Calculations on Mg4Ag5Cd (space group No. 123) with r2SCAN meta-GGA yield a crystallographic density Dx of 6.85 g cm⁻³, an energy above the convex hull of competing phases of 2 meV/atom, an E_coh per atom of 2.41 eV per atom and a total DOS at the Fermi energy of 0.27 per eV per atom.

With r²SCAN+U, we obtain for Sr16ZnCr7Sb8O48 (space group I4/m) an E_form of -2.58 eV per atom.

With r2SCAN meta-GGA, we obtain for K3SbSeS3 (space group No. 161) a total magnetic moment per atom of 0.00 μ_B/atom.

Calculations on Ta2Pd5Pt5 (space group No. 12) with r2SCAN meta-GGA yield a bulk modulus of 235 GPa.

Calculations on Ag in an interstitial position (Ag_i) in scheelite-type DyNbO4 with r²SCAN, against HSE06's band edges (remark: 4f levels left out) yield a donor CTL below the CB minimum of 1.13 eV, an acceptor transition level relative to the valence band maximum of 4.69 eV and a trap depth of the deepest defect level, relative to the nearest band edge of 1.55 eV.

Calculations on Lu2MgS4 (space group Fd-3m) with an estimate of Ce³⁺'s light (PBEsol ΔSCF and a learned potential's force constants, scaled to measurement) yield an estimated photon energy of 5d → 4f emission from trivalent cerium of 2.14 eV.

Calculations on N in an interstitial position (N_i) in FeCo2B (space group No. 62) with r2SCAN meta-GGA yield a binding energy of an extra nitrogen atom to the host lattice of -1.57 eV, a volume change on inserting one N atom of 5.2 Å3 and a net cell magnetic moment change ΔM for one added N atom of -2.8 μB.

Calculations on Ca3AlN3 (space group No. 14) with r2SCAN meta-GGA yield an E_form of -1.21 eV per atom.

Calculations on ZnBeTe2 (space group P-4m2) with the study of doping limits (r²SCAN+rVV10, against HSE06's band edges) yield an n-type doping limit (E_CBM − EF) of 0.81 eV, a p-type doping limit above the VBM of -0.80 eV and a lesser of the p-type doping limit above EV and the n-type doping limit below EC of -0.80 eV.

Calculations on Sc6TeO12 (space group No. 148) with HSE06 with spin-orbit coupling where it matters, at 300 K yield a HSE06 electron DOS mass of 1.92 mₑ.

With optB86b-vdW, we obtain for K2Pt2Ge (space group No. 15) (non-spin-polarized) an E_form of -0.34 eV per atom.

Calculations on the neutral O vacancy (V_O) in anti-CdI2-type Ti2O (O-rich limit) with r2SCAN meta-GGA yield a formation energy E_f of 5.79 eV.

Calculations on TiVCu2 (space group No. 129) with r2SCAN meta-GGA yield a calculated band-gap energy of 0.00 eV.

With r²SCAN+D4, we obtain for a (20-1)-oriented surface of Th2CI3 (space group No. 12) an electron work function of 3.48 eV.

Calculations on AgAlTe2 (space group I-42d) with an optimally tuned hybrid (PBE-based) yield a tuned percentage of short-range HF exchange of 34.8 % and a Wannier function spread (tuning orbital) of 3.07 Å².

With r2SCAN meta-GGA, we obtain for TbNi2Zn9 (space group No. 141) a crystallographic density Dx of 8.27 g cm⁻³, an energy above the convex hull of competing phases of -2 meV/atom and a total DOS at the Fermi energy of 0.56 per eV per atom.